Calculated properties

N5 Nb4 Ti1 [I4/mmm] by GGA-PBE -> formation energy from the elements -1.13 eV/atom
In2 N1 P1 [P3m1] by PBE+D3(BJ) (remark: doubtful: it includes the strain energy of another functional's geometry) -> formation energy from the elements 0.10 eV/atom
Be2ZnF6 [C222] by r2SCAN meta-GGA -> formation energy from the elements -3.13 eV/atom
CaH2GeO4 [I-42d] by WC (remark: doubtful: it includes the strain energy of another functional's geometry) -> formation energy from the elements -1.94 eV/atom
CdS [P63mc] by PET-MAD-S 1.6 (machine-learned potential) -> formation energy from the elements -0.83 eV/atom; vs expt.: CdS (ZnS type): formation enthalpy -162 kJ/mol, or -0.84 eV/atom
BaN2 (barium pernitride) [C2/c] by GGA-PBE (remark: doubtful: it includes the strain energy of another functional's geometry) -> formation energy from the elements -0.53 eV/atom; vs expt.: formation enthalpy -41 kcal/mol (298 K)
Mg3 Sc1 [Pm-3m] by r2SCAN meta-GGA (remark: doubtful: it includes the strain energy of another functional's geometry) -> formation energy from the elements -0.04 eV/atom
β-magnesium chloride [P-3m1], 2D slab, 1-layer slab by DFT-LDA (remark: doubtful: it includes the strain energy of another functional's geometry) -> formation energy from the elements -2.07 eV/atom
VMoC2 [R-3m] by vdW-DF-cx (remark: doubtful: it includes the strain energy of another functional's geometry) -> formation energy from the elements -0.30 eV/atom
Al2 Bi3 Ga3 O12 [R3] by r2SCAN meta-GGA (remark: doubtful: it includes the strain energy of another functional's geometry) -> formation energy from the elements -2.02 eV/atom
ordered Ge0.5Si0.5O2 [C222_1] by DFT-LDA (remark: doubtful: it includes the strain energy of another functional's geometry) -> formation energy from the elements -2.40 eV/atom
CsCrP2Te7 [C2] by DFT-LDA (remark: doubtful: it includes the strain energy of another functional's geometry) -> formation energy from the elements 0.00 eV/atom
ordered Mg0.25Cd0.75O [Pm-3m] by PBE+D3(BJ) (remark: doubtful: it includes the strain energy of another functional's geometry) -> formation energy from the elements -1.41 eV/atom
ordered Ge0.5SiSn0.5C [I-4m2] by PET-MAD-S 1.6 (machine-learned potential) -> formation energy from the elements 0.41 eV/atom
NaLi2H3 [P-3m1] by MS2 (remark: doubtful: it includes the strain energy of another functional's geometry) -> formation energy from the elements -0.40 eV/atom
Pd1 S1 Se1 [P2_1/c] by TPSS (remark: doubtful: it includes the strain energy of another functional's geometry) -> formation energy from the elements -0.17 eV/atom
TaNb3Mo2 [P-3m1] by GGA-PBEsol -> formation energy from the elements -0.08 eV/atom
Cd8SeS3Te4 [P3m1] by GGA-PBE (remark: doubtful: it includes the strain energy of another functional's geometry) -> formation energy from the elements -0.51 eV/atom
ScInSi2O7 [C2] by LAK (remark: doubtful: it includes the strain energy of another functional's geometry) -> formation energy from the elements -3.06 eV/atom
1T-titanium diselenide by DFT-LDA -> formation energy from the elements -1.16 eV/atom
Bi3 Sb1 Se3 Te3 [Pm], 2D slab, 1-layer slab by PBE+D3(BJ) -> formation energy from the elements -0.18 eV/atom
ZnAlGaSe4 [I-4] by r2SCAN meta-GGA -> formation energy from the elements -0.88 eV/atom
TiTaSi4 [Amm2] by BLYP (remark: doubtful: it includes the strain energy of another functional's geometry) -> formation energy from the elements -0.08 eV/atom
ordered In0.5Ga0.5S [P3m1] by MACE-MPA-0+D3(BJ) (machine-learned potential) -> formation energy from the elements -0.64 eV/atom
Al4AsP3 [P-43m] by GGA-PBEsol -> formation energy from the elements -0.54 eV/atom
K4 O4 Ti1 [P-1] by AM05 -> formation energy from the elements -2.24 eV/atom
ordered In0.125Ga0.375Al0.5N [P1] by BLYP (remark: doubtful: it includes the strain energy of another functional's geometry) -> formation energy from the elements -1.02 eV/atom
As1 Cl3 F3 K1 Rb2 [Fmm2] by GGA-PBEsol -> formation energy from the elements -2.01 eV/atom
In1 O4 Sc1 Zn1 [R3m] by GGA-PBEsol (remark: doubtful: it includes the strain energy of another functional's geometry) -> formation energy from the elements -2.25 eV/atom
rock-salt HfN [Fm-3m] by GGA-PBEsol -> formation energy from the elements -1.98 eV/atom; vs expt.: formation enthalpy -373.6 kJ/mol (298 K, Kubaschewski thermochemical tables)
Bi3SbS2TeSe3 [Cm] by rev-vdW-DF2 -> formation energy from the elements -0.37 eV/atom
Li1 S4 Ta2 [P-3m1], 2D slab, 1-layer slab by PET-OMat-S (machine-learned potential) (remark: doubtful: it includes the strain energy of another functional's geometry) -> formation energy from the elements -1.20 eV/atom